First-principles data

compound; space group; system; observed; theory; remark; result
CoGdNaO₆W; P2₁; -; -; r2SCAN, with faces that a learned potential relaxed and DFT didn't; -; formation energy of a 5 nm nanoparticle from MLIP-relaxed slabs (no DFT relaxation) -2.389 eV per atom
Al9As8N; P1; -; -; r2SCAN; -; E_form of the lowest-energy stoichiometric antisite pair 3.75 eV
La₂SnTe; I4₁/amd; -; -; r2SCAN+rVV10; -; "mass density 6.26 g cm⁻³; formation energy ΔEcp relative to the most competing phases 3 meV per atom; cohesive energy of the solid 5.04 eV per atom; DOS at the Fermi level 0.18 per eV per atom"
Bi₄S₅Te; P2₁/m; -; -; r2SCAN+rVV10; -; calculated electronic band gap 1.04 eV
O₆Sc₃Ti; Ia3̄; -; -; r2SCAN+rVV10; -; enthalpy of formation -3.72 eV per atom
Ni₁₂Pt₂Si₇; P6̄; -; -; r2SCAN; -; "mass density 9.06 g cm⁻³; formation energy ΔEcp relative to the most competing phases 57 meV per atom; cohesive energy of the solid 5.26 eV per atom; DOS at the Fermi level 0.38 per eV per atom"
Cd3SiO5; P4/nmm; -; -; HSE06; -; enthalpy of formation -1.72 eV per atom
NiO₈Ta₂Zn₂; C2/c; neutral O vacancy defect, O-rich; -; r2SCAN+U; -; defect formation energy 5.10 eV
Sc2CoSn6; Cmmm; (110) surface, no spin; -; r2SCAN; -; work function 4.22 eV
BaRh2Zn3; Cmcm; -; -; r2SCAN+rVV10; -; atomic volume 19.1 Å^3/atom
CuIn3Sb2Te2; Cm; -; -; r2SCAN+rVV10; -; "mass density 5.81 g cm⁻³; formation energy ΔEcp relative to the most competing phases 34 meV per atom; cohesive energy of the solid 3.07 eV per atom"
Hf₂Ir₃Sc; P4/mmm; -; -; r2SCAN; -; enthalpy of formation -1.02 eV per atom
Cs₂O₃Sn₂; I2₁3; -; Cs2O3Sn2 (Pnma): volume = 26.63 Å³/atom (diffraction); r2SCAN; -; atomic volume 26.2 Å^3/atom
AuPt; R3̄m; neutral Au vacancy defect, Au-rich; -; r2SCAN; -; defect formation energy 0.54 eV
magnesium sesquicarbide; C2/m; -; -; r2SCAN; -; total magnetic moment per atom 0.00 μB per atom
CrDy₃O₆; R3̄; -; -; HSE06; 4f levels left out; calculated Eg^dir 5.03 eV
AgAuTe; C2/m; (001) surface; -; r2SCAN; -; surface energy σ 0.25 J m-2
DyIr6B4; Pmmm; -; -; r2SCAN; -; "shear modulus G 116 GPa; Young modulus 299 GPa"
LuRu; Pm3̄m; (211) face; -; r2SCAN; -; surface energy σ 2.03 J m-2
AgCdAsO4; Pnma; -; -; r2SCAN; -; "shear modulus G 23 GPa; Young modulus 65 GPa"
Cu₂SSiTe₃Zn; Cm; Sb atom occupying a Te lattice site; -; the study of a defect (r2SCAN, along one configuration coordinate); -; "total Huang-Rhys (HR) factor of the defect centre 4.4; room-temperature linewidth of the acceptor emission band 0.19 eV"
Ag₂GeHgS₃Te; Cm; (010) face; -; the study of adsorption in HSE06+D4 (starting from r2SCAN+rVV10's structures); -; H* adsorption energy ΔE_ads (hybrid DFT, HSE06+D4) 0.65 eV
Ca₄P₄Si; P4̄3n; -; -; HSE06; -; calculated Eg^dir 1.93 eV
Pt₂ThZn₄; I4/mmm; (101) face; -; r2SCAN; -; surface energy σ 0.84 J m-2